DFT results

- Cs<sub>2</sub>Hg<sub>3</sub>Ge<sub>2</sub>S<sub>8</sub> (P-1), (110)-oriented surface, 8.0 Å thick layer: HSEsol EA 3.37 eV
- Y<sub>3</sub>GaO (Cmcm): GGA-PBEsol enthalpy of formation -1.52 eV/atom
- Ga<sub>2</sub>PBi (I-42d), (110)-oriented surface, 4.2 Å thick layer: MGGAC EA 3.50 eV
- YZnAsO (R-3m), (11-20)-oriented surface, 5.9 Å thick layer: SevenNet-0 (machine-learned potential) surface formation energy 0.70 J m⁻²
- KGeO<sub>6</sub>I (P312), (11-20)-oriented surface, 5.0 Å thick layer: GGA-PBEsol surface formation energy 0.78 J m⁻²
- Y3Cu2Al (P4/mmm), (110) surface, 7.3 Å film: HSE N(E) within ~0.2 eV of E<sub>F</sub> 0.771 states/eV per atom
- Ruddlesden-Popper Sr<sub>3</sub>Fe<sub>2</sub>O<sub>7</sub>: optB88-vdW N(E) within ~0.4 eV of E<sub>F</sub> 0.279 states/eV per atom, spin polarisation near the Fermi level -38.67 %, maximum local spin moment 2.605 μ_B [experimental value: ordered moment 3.58 μB (for Fe, give or take 0.11, the in-plane moment of an elliptical helix, smaller along c, at 10 K, by neutron diffraction, on a single crystal)]
- TaNbMo<sub>2</sub>C<sub>2</sub> (P3m1), V<sub>Mo</sub>[0] (site 2 of 2), 24-atom host supercell: r²SCAN N(E) within ~0.4 eV of E<sub>F</sub> 0.408 states/eV per atom
- Ti<sub>3</sub>Mo<sub>2</sub>Al<sub>2</sub>C<sub>3</sub> (R3m), V<sub>Al</sub>[0] (next to 6 Al and 6 Ti), 40-atom supercell, referenced to the pure elements: GGA-PBEsol E<sub>form</sub> 3.15 eV
- Li<sub>2</sub>IrSi<sub>3</sub> (P6<sub>3</sub>/mmc): MS-PBEl N(E) within ~0.4 eV of E<sub>F</sub> 0.275 states/eV per atom
- Nb6WIr (Amm2), Sn substituting for Nb (site 2 of 4), 16.7% Sn: AM05 N(E) within ~0.4 eV of E<sub>F</sub> 0.775 states/eV per atom
- MgIr<sub>3</sub> (I4/mmm), V<sub>Mg</sub>[0], 32-atom supercell, Ir-rich conditions: GGA-PBEsol E<sub>form</sub> 2.23 eV